First-principles data

GaInSc2N4 in R3m, No. 160 | r²SCAN (remark: without LO-TO splitting) | maximum zone-center phonon frequency (no LO-TO splitting): 655 cm-1
Co2C in Pnnm, +1.2% uniaxial strain along [100] | r²SCAN | electronic DOS in a window of about ±0.2 eV centered on the Fermi energy: 0.922 states/eV per atom | E(ε) − E(0): 0.892 meV per atom | uniaxial stress (+ tensile, − compressive): 2.677 GPa
In6As5Sb in P-4m2, No. 115 | r2SCAN+D3(BJ)-ATM | atomic volume: 29.2 Å^3/atom
Sr4SeSBr4 in C2/m, No. 12 | rVV10 (remark: doubtful) | electron band mass: 0.71 m₀
ZnCoLa in P-6m2, No. 187, fixed LaIrZn cell | GGA-PBEsol | frequency of the lowest Γ-point optical mode (negative values denote imaginary frequencies): 84.75 cm-1
PbSn2S2Se in Cmc21 | DFT-LDA | atomic volume: 24.9 Å^3/atom
AlAgO2 in I-42d, No. 122 | GGA-PBEsol (remark: without LO-TO splitting) | maximum zone-center phonon frequency (no LO-TO splitting): 803 cm-1 [measured: AlAgO2 (3-layer polytype, R-3m): highest zone-centre phonon 711 cm⁻¹ (powder, Raman)]
CdMgLi2Sb2 in P-4m2, No. 115 | r2SCAN0 | calculated energy gap: 2.41 eV
Nb2TiCN2 in I4mm, No. 107 | DFT-LDA | electronic DOS in a window of about ±0.2 eV centered on the Fermi energy: 0.410 states/eV per atom
K in Im-3m, No. 229, (001) biaxial strain, ε = +2% | GGA-PBEsol | room-temperature resistivity: 6.5 uOhm cm [measured: unstrained K (Im-3m): resistivity 7.2 μΩ cm (295 K, residual resistivity subtracted)]
Mn2RhIn in F-43m, on the lattice of Mn2CoIn | AM05 | net magnetization: 1.74 μ_B/atom
TaScO4 in I-4m2, No. 119 | GGA-PBEsol | calculated energy gap: 2.73 eV
SnZrCa2N4 in P2/m, No. 10, under 4 GPa pressure | HSE | frequency of the lowest Γ-point optical mode (negative values denote imaginary frequencies): 108.4 cm-1
Cu2RhMg3 in P-3m1, No. 164 | HSE | electronic DOS in a window of about ±0.2 eV centered on the Fermi energy: 0.332 states/eV per atom
AlRu2P in P4/mmm, No. 123 | vdW-DF2 | Debye temperature ΘD from the average sound velocity: 421.5 K
LaMgNS in P4/mmm, No. 123 | LAK | electron band mass: 0.32 m₀